Simulation summary

HSE06 predicts that the (11-20) face of LaGa2Ge2 [P-3m1] (slab thickness = 6.6 Å) has a vacuum work function of 3.63 eV.
PBEsol predicts that the (110) surface of HfTiMoCo [F-43m] (6.6 Å film) has a vacuum work function of 4.46 eV.
HSE06 predicts that the (110) face of Mg2Au3Bi [P4/mmm] (slab thickness = 9.4 Å) has a vacuum work function of 4.10 eV.
mTASK gives the (100) surface of BaPd2Sn2 [P4/nmm] (9.5 Å film) a vacuum work function of 3.15 eV.
BEEF-vdW predicts that a (110) slab of Ca2Sn2AsP (thickness ≈ 12 Å) has a vacuum work function of 4.07 eV.
LDA predicts that the (110) face of RhPdZnAl [P4mm] (slab thickness = 8.5 Å) has a vacuum work function of 5.10 eV.
HISS predicts that the (001) face of LaAu4 [I4/mmm] (slab thickness = 7.2 Å) has a vacuum work function of 3.72 eV.
LDA predicts that the (001) face of diyttrium carbide [Fd-3m] (slab thickness = 7.7 Å) has a vacuum work function of 2.25 eV. When Y2C (R-3m) is measured, the work function is 2.9 eV (polycrystal, photoelectron spectroscopy).